Computed values

UAl3 (Pm-3m), (111) surface, 4.9 Å film / DFT (PBEsol) (remark: not the ground state) / calculated band-gap energy: 0.00 eV; vs experiment: bulk UAl3 (Pm-3m): band gap = 0 eV (a metal, no gap)
BaCaZn4O6 (C2/m) / TM (remark: doubtful: it includes the strain energy of another functional's geometry) / enthalpy of mixing ΔH_mix from the Immm end members BaZn2O3 and CaZn2O3: 31.54 meV atom⁻¹
FePt2Ga intermetallic (I4/mmm), (100) surface plane, 3.9-Å-thick slab / hybrid DFT (HSE06) (remark: doubtful: the cells may be in different spin or electronic states, so their differences needn't come from the stated change) / magnetization M: 0.93 μ_B/atom
magnesium cadmium zinc telluride (Mg2CdZn2Te5) (I-4m2), (100) surface plane, 6.7-Å-thick slab / PET-OMAD-S (machine-learned potential) / surface energy: 0.33 J m-2
cesium sodium tantalum sulfide (CsNa2TaS4) (I-42m) / DFT (r2SCAN) / electron band mass: 1.08 m_0
Ga2TeSe4 (I4/m) / PET-OMAD-S (machine-learned potential) / stiffness matrix element C44: 22.71 GPa / ω_max(Γ) of the simulation cell: 275.0 cm^-1 / Poisson's ratio (Voigt–Reuss–Hill average): 0.136 / longitudinal wave velocity of the polycrystalline aggregate: 3.148 km/s / aggregate shear-wave velocity VS: 2.043 km/s / θD from the mean sound velocity: 227.7 K
Ga7As2Sb5 (Cm), Ge substituting for Sb (site 5 of 5), 1 in 15 / DFT (PBEsol) / substitutional energy: 0.38 eV
ScHf3Ir12 intermetallic (P4/mmm), neutral Hf vacancy (V_Hf) (site 2 of 2), 32-atom host supercell / v2-sregTM / D(E) averaged from about 0.4 eV below to about 0.4 eV above EF: 0.832 states/eV per atom